compound; space group; case; theory; remark; result; observed
Ni_2/1T-HfS2 (monolayer); -; no chemical reaction with the support; rev-vdW-DF2; the same calculation in r2SCAN+rVV10 missed its lab check; energy of the heaped or upright form less the flat-lying form 3.04 eV; -
gaseous Ta(NtBu)H2⁺; -; cation of: (tert-butylimido)dihydridotantalum; ωB97M-V//ωB97X-D3(BJ); -; GS spin multiplicity 1; -
gas-phase dissociative ionization e⁻ + Ir(Me-amd)(cod) → Ir(Me-amd)⁺ + cod + 2 e⁻; -; Me-amd: N,N'-dimethylacetamidinato, cod: 1,5-cyclooctadiene; r2SCAN-D4//ωB97X-D3(BJ); not checked against measurements; Eth (thermochemical, 0 K) 11.10 eV; -
gas-phase reaction cyclo[C(CH2CH3)(SiCl3)CHCHCHCH] → cyclo[C(CHCH3)CHCHCHCH] + SiHCl3; -; -; ωB97M(2)//PBE0-D3(BJ); the same calculation in ωB97M-V missed its lab check on main-group barriers; ΔH‡(298 K), single step 318.6 kJ mol⁻¹; -
4-formula-unit SrTiO3 perovskite supercell with 3 Ba substituted for Sr; -; lowest arrangement found, (001) film at 0% biaxial strain, space group Pm; r2SCAN+rVV10; "not checked against measurements; for one orientation of the dopants"; "elastic strain energy relative to the stress-free state 0.2 meV per formula unit; average in-plane stress (tensile positive) -0.1 GPa"; -
amorphous InZnO_x (In/Zn = 2/1); -; "O atom (bonded to 3 In and 1 Zn; 3.63 Å from the defect) at interstitial H (charge -1; as a hydroxyl; nearest metals Zn at 2.2 Å, In at 2.6 Å, Zn at 2.9 Å, In at 3.1 Å and In at 3.1 Å)"; HSE06 on r2SCAN geometries; "such values missed their lab check; a learned potential made the glass; the structure isn't a minimum in HSE06; it may ionize in a larger cell; metals trap two of the electrons, and in HSE06 such forms are almost never as stable as charge +1; includes a lasting rearrangement of the glass"; ¹⁷O quadrupolar coupling constant C_Q 0.66 MHz; -
InGaZnO4 (amorphous, low density, 4.75 g/cm³); -; "H atom (neighbours Ga at 1.65 Å (which has 3 O), Zn at 1.88 Å (3 O), Zn at 2.14 Å (3 O); nearest O at 2.78 and 2.82 Å) at an O vacancy holding one H (charge +1; as H on metal; the missing O was bonded to 1 Ga and 3 Zn; nearest metals Ga at 1.7 Å, Zn at 2.0 Å, Zn at 2.3 Å, Zn at 2.6 Å and Ga at 3.8 Å)"; HSE06 on r2SCAN geometries; "such values missed their lab check, which had only other elements; a learned potential made the glass"; "electric quadrupole coupling constant C_Q of the ²H nucleus 0.059 MHz; quadrupolar asymmetry parameter ηQ 0.53"; -
the reaction H2* → 2 H* on Si/Ti-terminated Ti5Si3(0001); -; -; r2SCAN+rVV10//rev-vdW-DF2; "the same calculation in rev-vdW-DF2 missed its lab check; run without spin, with rev-vdW-DF2's change with spin added; the program warned about an electronic state; the saddle is mainly another motion than the bond's breaking"; "energy barrier for the surface reaction from the adsorbed initial state 0.10 eV; ETS − E(gas-phase reactant) -0.32 eV"; -
Zr2Si; I4/mcm; Cl interstitial; PBEsol + defect scattering theory; not checked against measurements; Δρ0,avg/c in the dilute limit 44.8 μΩ cm per at.%; -
initially bare Si0.5Ge0.5(100), with buckled dimers (p(2×2)), after adsorbing 4.9 HCl per nm²; -; surface area of 1.23 nm² per cell; r2SCAN+rVV10; "a rebuilt layer, which a real surface needn't reach; one random arrangement of the alloy"; "average Bader charge, before surface modification, on surface Ge atoms that receive 1 added H -0.01 e; mean net atomic charge (Bader) after modification, surface Ge with 1 added H neighbours 0.23 e; mean length of the intact back bonds to Ge, Si before the modification (surface Ge bonded to 1 H of the added atoms) 2.496 Å; mean length of the intact back bonds to Ge, Si after the modification (surface Ge bonded to 1 H of the added atoms) 2.425 Å"; -
OH-terminated amorphous SiO2 (4.1 OH nm⁻²); -; "N atom (in a molecule with no bond to the surface; bonded to 2 C; accepting an H bond from O) of intact adsorbed 1,2,4-triazole, adsorption density 0.69 nm⁻²"; r2SCAN+rVV10; "one small patch, and a learned potential made the glass; the surface is metastable, as it has a lower form"; "d_min(N–C) 1.33 Å; longest N–C bond length 1.36 Å; H···acceptor distance of the hydrogen bond accepted from O 1.81 Å; vertical distance above the highest heavy atom of the adsorbate-free surface -0.3 Å"; -
amorphous GaZnO_x (Ga/Zn = 5/1); -; "H atom (neighbours Ga at 1.59 Å (which has 4 O), Ga at 2.15 Å (3 O); nearest O at 2.46 and 2.61 Å) at an O vacancy holding one H (charge -1; as H on metal; the missing O was bonded to 3 Ga; nearest metals Ga at 1.5 Å, Ga at 1.7 Å, Ga at 1.9 Å, Ga at 3.3 Å and Ga at 3.5 Å)"; LAK on r2SCAN geometries; "such values missed their lab check, which had only other elements; a learned potential made the glass; metals trap two of the electrons, and in HSE06 such forms are almost never as stable as charge +1"; "electric quadrupole coupling constant C_Q of the ²H nucleus 0.069 MHz; quadrupolar asymmetry parameter ηQ 0.13"; -
SiC; F-43m; carbon recoil atom, one simulation of a primary knock-on atom with 4 bonds to silicon, 0 K cell of 184 atoms, launched with 20.6 eV roughly 3° off [111] and 68° from head-on toward a bonded neighbor, launch line passing 1.6 Å from the silicon atom 3.2 Å ahead; r2SCAN molecular dynamics; -; distance between the recoiling atom and its original site 272.25 fs into the recoil 2.86 Å; -
CH2CC adsorbed on Ru(10-11); -; -; r2SCAN+rVV10//rev-vdW-DF2; the same calculation in rev-vdW-DF2 missed its lab check; formation energy relative to CH4(g) and H2(g) 2.65 eV; -
Mo(110) surface reaction step MoF5(s) + BH2(s) → MoF4(s) + BH2F(s), with (s) denoting an adsorbed surface species; -; -; rev-vdW-DF2; "the saddle is only one stage's, and another may be higher; DFT didn't follow the whole path"; "breaking Mo-F bond distance at the TS 2.19 Å; r(F···B) of the newly forming bond in the transition structure 1.76 Å; ν_imag of the transition state (magnitude, slab frozen) 353 cm⁻¹; net atomic Bader charges summed over the adsorbate in the transition state -1.87 e; ZPE correction to the forward barrier 0.01 eV"; -
Lu-doped layered hexagonal AlN (16.7% of cation sites, layers held flat); -; +3% biaxial strain relative to the wurtzite phase's (0001) plane, one Al40Lu8N48 SQS cell; r2SCAN+rVV10; -; "Bader charge of Al (average) 2.52 e; Bader charge of Lu (average) 1.91 e; Bader charge of N (average) -2.42 e"; -
reaction TeO2Br2(g) + e⁻ → TeO2Br⁺(g, rearranged) + Br⁻(g) + e⁻; -; -; r2SCAN-D4//ωB97X-D3(BJ); not checked against measurements; Eth (thermochemical, 0 K) 7.93 eV; -
gas-phase oxidative addition of NH3 to IrH(CO)3 to form IrH2(NH2)(CO)3; -; -; r2SCAN-D4//ωB97X-D3(BJ); the same calculation in ωB97M-V missed its lab check on activation energies; enthalpy of activation at 298 K (singlet pathway, from separated reactants) 112.6 kJ mol⁻¹; -
reaction Al(CH3)3* + CuCl* → Al(CH3)3Cl* + Cu* on Cu(111); -; -; optB88-vdW//rev-vdW-DF2; this method puts whole depositions too far uphill; ΔE of reaction with adsorbates at infinite separation 0.18 eV; -
wz-ZnO:Na,Sc with 4.17% Na and 4.17% Sc as percentages of all cation sites; -; unstressed single-domain crystal, disorder represented by a single Zn44Na2Sc2O48 quasirandom cell; r²SCAN; not checked against measurements; "e33 1.36 C m⁻²; e31 -0.61 C m⁻²; e15 -0.46 C m⁻²; e31,eff of a substrate-clamped thin film -1.37 C m⁻²"; -
corundum (Al2O3); -; Br replacing O, in the q = +1 charge state; PBEsol; -; "on-site force constant of Br along the softest direction 10.3 eV/Å²; Br self-force constant in the principal direction of intermediate stiffness 24.6 eV/Å²; on-site IFC of Br (stiffest axis) 34.1 eV/Å²"; -
IrAl; Pm-3m; migration of the Cl interstitial, at 1 bar Cl2, assuming a dilute solution and no compound formation; RPBE + harmonic transition-state theory on rescaled r2SCAN geometries and vibrations; "not checked against measurements; the real crystal is probably full of vacancies, unlike this ideal one; the small cell strains the interstitial, raising its energy; the small cell strains the saddle, raising its energy"; "base-10 logarithm of the permeability in atoms per meter per second at 100 °C -97.7; base-10 logarithm of the permeability in atoms per meter per second at 400 °C -46.3; base-10 logarithm of the permeability in atoms per meter per second at 800 °C -22.4"; -
hafnon (HfSiO4); -; Hf monovacancy, spin-polarized, total moment 1 μB at charge state +1 and 0 μB at charge state 0; HISS; such values missed their lab check; PL FWHM (0 K, electron capture, initial charge +1) 0.66 eV; -
amorphous In-Ga-Zn oxide (In:Ga:Zn = 2:1:1); -; "O atom (bonded to 1 In, 1 Ga and 1 Zn; 2.86 Å from the defect) at an O vacancy (charge 0; the missing O was bonded to 4 In; nearest metals In at 1.7 Å, In at 1.9 Å, In at 2.4 Å, In at 2.7 Å and In at 3.6 Å)"; r²SCAN; "not checked against measurements; a learned potential made the glass; with the core hole its sign may differ"; "ΔEB(O 1s, initial state) with respect to the pristine-film O average -0.17 eV; defect-induced initial-state shift in the O 1s binding energy of the same atom 0.07 eV"; -
CuP2; P21/c; -; rev-vdW-DF2; on a k-mesh that can miss the band edges; theoretical band gap Eg 0.82 eV; band gap 1.51 eV (optical absorption edge at room temperature)
amorphous GaZnO_x (Ga/Zn = 1/2); -; "O atom (neighbours Zn at 1.86 Å (which has 3 O), Ga at 1.87 Å (4 O), Ga at 1.97 Å (4 O); 2.21 Å from the defect) at an O vacancy (charge +2; the missing O was bonded to 1 Ga and 3 Zn; nearest metals Ga at 2.1 Å, Zn at 2.2 Å, Zn at 2.4 Å, Zn at 3.1 Å and Zn at 3.1 Å)"; r²SCAN; "such values missed their lab check; a learned potential made the glass; the sign means little, as η is near 1"; "¹⁷O quadrupolar coupling constant C_Q 5.07 MHz; quadrupolar asymmetry parameter ηQ 0.94"; -
(Ba, Nb)-codoped t-HfO2 (P42/nmc) with dopants on 3.12% and 6.25% of cation sites, respectively; -; fully relaxed, single Hf29Nb2BaO64 SQS; r2SCAN+rVV10; "not checked against measurements; the tetragonal cell is distorted, and is tetragonal only on average"; mean electronic dielectric constant 4.86; -
fully strained (unrelaxed in-plane) epitaxial Ir layer on Os(0001); -; -; r2SCAN+rVV10; -; ε = (a∥ − a0)/a0, with a0 from the film's own fcc (111) 0.7 %; -
GaAs; F-43m; antiphase domain boundary on (110), translated parallel to the fault from the ideal position, 10×10²⁰ conduction electrons per cm³; r²SCAN; -; normal displacement across the fault (positive for expansion) 0.077 Å; -
amorphous multicomponent oxide with In, Ga and Zn cations in a mole ratio of 1:2:1; -; "Zn atom (bonded to 4 O; 2.46 Å from the defect) at interstitial H (charge +1; as a hydroxyl; nearest metals Zn at 2.5 Å, Zn at 2.5 Å, Zn at 2.5 Å, Ga at 3.2 Å and Ga at 3.2 Å)"; HSE06 on r2SCAN geometries; "such values missed their lab check; a learned potential made the glass"; ⁶⁷Zn NQCC (C_Q) -25.4 MHz; -
NF3 adsorbed on TiN(111) whose next N layer is made up entirely of O, with one H per three O, attached to O; -; 1.08 intact molecules per nm²; vdW-DF2; "not checked against measurements; an idealized termination; at best metastable, as a reacted form is lower in r2SCAN+rVV10"; adsorbate binding energy Eb (more negative = stronger binding) -0.23 eV; -
gaseous ClOF; -; name: fluorooxochlorine; ωB97M-V//ωB97X-D3(BJ); -; "F 2p AO contribution to the excess-electron MO (optimized anion) 41 %; Cl 3p AO contribution to the excess-electron MO (optimized anion) 33 %; O 2p AO contribution to the excess-electron MO (optimized anion) 25 %; root-mean-square radius of the excess electron's orbital at the optimized anion geometry 1.8 Å"; -